BiCu3Ni4O12(321) slab (Im-3) / r²SCAN / surface energy 1.32 J/m2
In2BiSe (P-3m1), (11-23) surface / r²SCAN+rVV10 / work function 4.83 eV
BaGa2SiS6(001) slab (P1) / r²SCAN (remark: may be polar) / surface energy 0.52 J/m2
Cd3ZnSe4 (P-43m) / r²SCAN+rVV10 / density 5.57 g/cm³ / energy above competing phases 9 meV/atom / cohesive energy 2.80 eV/atom
ScAsO3 (R3c) / HSE06 / calculated band gap 2.20 eV
orthorhombic perovskite lanthanum yttrium oxide / HSE06 / calculated band gap 6.31 eV
Cr5BeB4 (P4/m) / r²SCAN / shear strain at the peak stress 25 % / ideal shear strength of the (001) planes along a 47.0 GPa
sudburyite (palladium antimonide) / r²SCAN / volume 20.6 Å³/atom; vs experiment: volume = 20.10 Å³/atom (diffraction)
antimony tetroxide (Pna21) / the RPA on the volume (on r²SCAN's orbitals) / volume by the RPA 12.89 Å³ per atom; vs experiment: volume = 12.90 Å³/atom (diffraction)
A15 V3Ni / a calculation of the electrons' pair interaction (RPA screening on LDA's bands, with Morel-Anderson retardation) / Coulomb repulsion μ* for phonons of 25 meV 0.12
ditellurium pentoxide(100) slab (P21) / r²SCAN / surface energy 0.73 J/m2
Cu4TiS4 (I-42m) / r²SCAN+rVV10 / density 4.68 g/cm³ / energy above competing phases -39 meV/atom / cohesive energy 4.47 eV/atom
Hf4BN3 (Pm-3m) / r²SCAN / volume 12.1 Å³/atom
LiNdCu2P2 (P-3m1) / r²SCAN / density 6.01 g/cm³ / energy above competing phases -46 meV/atom / states at Fermi level 0.07 per eV per atom
MgZr(BO3)2 (R-3) / diffusion Monte Carlo on cohesion (with LDA's fixed nodes) / cohesive energy by diffusion Monte Carlo 6.74 eV per atom
Ni3(PO4)2·8H2O (C2/m) / r²SCAN+U+rVV10 / volume 7.7 Å³/atom; vs experiment: volume = 7.99 Å³/atom (298 K, diffraction)
usovite (Ba2CaMgAl2F14) / r²SCAN / volume 12.8 Å³/atom; vs experiment: volume = 12.85 Å³/atom (diffraction)
V5Cr (Cmmm) / PBEsol+DMFT at 600 K with a fixed double counting / magnetic ions' share of the states at the poorer edge of the gap by DMFT, taken as 0 if there is no gap or a wide band sets it 0.00 %
ZrTiC (R3m) / r²SCAN / volume 15.2 Å³/atom
nickel nitride (P6322) / r²SCAN / calculated band gap 0.00 eV
rhombohedral BiAlO3 (R3c) / r²SCAN+rVV10 / net magnetic moment 0.00 μB/atom
Cu2Al2Te3S (C2) / r²SCAN / net magnetic moment 0.00 μB/atom
ScAl2CON (R3m) / AFQMC on cohesion (with the RPA's size correction) / cohesive energy by AFQMC 6.20 eV per atom / share of the cohesive energy that comes from correlation 32 %
Ba2Sb2O7 (Imma) / HSE06 / calculated band gap 2.92 eV
Ce2Rh4Pt2B (P4/mmm) / r²SCAN / net magnetic moment 0.00 μB/atom
2H-silver aluminate / r²SCAN+rVV10 / formation energy -2.22 eV/atom
SrPd3O6 (Cmmm) / r²SCAN / formation energy -1.09 eV/atom
BaZnO2 (P3121) / the RPA on the bulk modulus (on r²SCAN's orbitals) / bulk modulus by the RPA 97.5 GPa
NdNiC (P42/mmc) / r²SCAN / bulk modulus 133 GPa
LiV2N3 (C2/m) / r²SCAN / bulk modulus 236 GPa
B1 lanthanum antimonide / a learned potential, quasi-harmonic to first order, on a structure that the potential relaxed and DFT didn't / mean linear thermal expansion at 300 K by a learned potential 9.8 10⁻⁶/K / mean linear thermal expansion from 300 to 1000 K by a learned potential 10.0 10⁻⁶/K / mean Grüneisen parameter at 300 K by a learned potential 1.49 / thermal pressure coefficient at 300 K by a learned potential 1.76 MPa/K / thermal expansion along a at 300 K by a learned potential 9.8 10⁻⁶/K / thermal expansion along b at 300 K by a learned potential 9.8 10⁻⁶/K
cubic perovskite AgMgF3 / r²SCAN / volume 12.0 Å³/atom